DFT results

According to DD-r²SCANH with spin-orbit coupling, wurtzite GaP (No. 186) has a calculated band gap of 2.28 eV. Experiment gives GaP (wurtzite, P63mc) a band gap of 2.13 eV (nanostructure, 4 K).